DFT results

At the MACE-MPA-0 (machine-learned potential) level, the (110) facet of monoclinic Sc$_{8}$FeCu$_{2}$ intermetallic in C2/m, monoclinic (4.5 Å thick film) shows an E$_{surf}$ of 1.12 J/m^2.
According to DFT (r2SCAN), the (110) facet of tetragonal Fe$_{3}$Co$_{2}$Pd intermetallic in P4/mmm, tetragonal (7.7 Å thick film) has a work function of 4.75 eV.
At the DFT (r2SCAN) level, the (100) facet of orthorhombic ordered Cd$_{0.8}$Hg$_{0.2}$Se$_{0.2}$Te$_{0.8}$ in Imm2, orthorhombic (6.8 Å thick film) shows a theoretical VBM–CBM gap of 1.65 eV.
According to DFT (PBEsol), a neutral C interstitial in Mo2CuAl9 in P312 (36-atom cell, from the pure elements) has an E$_{f}$ of 0.97 eV.
At the HSEsol level, the (11-20) surface of CaZnOS in P63mc (3.7 Å film) shows a theoretical VBM–CBM gap of 4.28 eV. Experiment gives CaZnOS (P63mc) an optical gap of 4.5 eV (the peak of the host exciton's band, not its onset, at 10 K, by luminescence excitation spectroscopy, on a powder).
According to EAM (force field), the (100) surface of Pt4Ag5 in I4/mmm (8.5 Å film) has an E$_{surf}$ of 1.39 J/m^2.
At the DFT (r2SCAN) level, trigonal SnPb$_{2}$P$_{2}$Se$_{6}$ in P3, trigonal shows a hole effective mass (harmonic mean over directions) of 0.286 m_e, a polycrystalline shear modulus in the Voigt-Reuss-Hill approximation of 11.47 GPa, a Young's modulus (Voigt–Reuss–Hill average) of 30.90 GPa, a mixing enthalpy with respect to P$\bar{3}$ Sn$_{3}$P$_{2}$Se$_{6}$ and P$\bar{3}$ Pb$_{3}$P$_{2}$Se$_{6}$ of 3.678 meV per atom, a Voigt-Reuss-Hill Poisson ratio ν$_{VRH}$ of 0.347 and a longitudinal sound speed in the polycrystalline material of 2.944 km s⁻¹.
According to PET-OMat-S (machine-learned potential), a neutral N vacancy (site 2 of 2) in Zr5C2N3 in I4/mmm (50-atom cell, from the pure elements) has an E$_{f}$ of 3.31 eV.